DFT (PBEsol) run on ZrZnSb2 (Amm2) finished: average volume per atom = 21.6 Å³ per atom
MACE-MPA-0 (machine-learned potential) run on Na2CaSnBr6 (R3) finished: modulus of rigidity (Hill average) = 7.80 GPa, modulus of elasticity (Hill average) = 20.65 GPa, C11 = 29.34 GPa, C12 = 14.26 GPa, C13 = 15.22 GPa, C33 = 27.04 GPa
DFT (r2SCAN) run on Rh6GaSn (Cmmm) finished: density ρ = 11.57 g/cm^3, mean nearest-neighbour distance = 2.702 Å, unit-cell edge length a = 5.550 Å, b lattice parameter = 7.481 Å, lattice parameter c = 5.569 Å, average distance from Sn to its 12 nearest neighbors = 2.750 Å
B3LYP run on PbCd3Se3Te (Pmm2), +1.5% biaxial strain parallel to (010) finished: theoretical minimum direct band gap = 2.688 eV
PET-OMAD-S (machine-learned potential) run on Sc2Te3 (Immm) finished: bulk modulus B_0 = 34 GPa
DFT (LDA) run on Be2TeO (Cm) finished: bulk modulus B_0 = 55 GPa
hybrid DFT (HSE06) run on Zr3GeO8 (I-42m), shear strain of +2.25% between the [001] and [110] directions finished: theoretical VBM–CBM gap = 5.73 eV
hybrid DFT (HSE06) run on ThSi2-type YSi2 (I41/amd) finished: average volume per atom = 19.1 Å³ per atom; vs measured: YSi2 (P6/mmm): volume = 17.71 Å³/atom (diffraction)
rMS-RPBEl run on SrMg5Sb4 (P-3m1) finished: effective mass of electrons = 0.30 m_0
hybrid DFT (HSE06) run on HfZr4Cu (P4/mmm) finished: average DOS within approximately ±0.4 eV of the Fermi level = 0.878 states/eV per atom
SevenNet-0 (machine-learned potential) run on Ni2PtPd (P4/mmm) (remark: without LO-TO splitting) finished: top zone-centre optical mode = 224 cm⁻¹
DFT (PBEsol) run on BaSe2S (P-421m) finished: bulk modulus B_0 = 36 GPa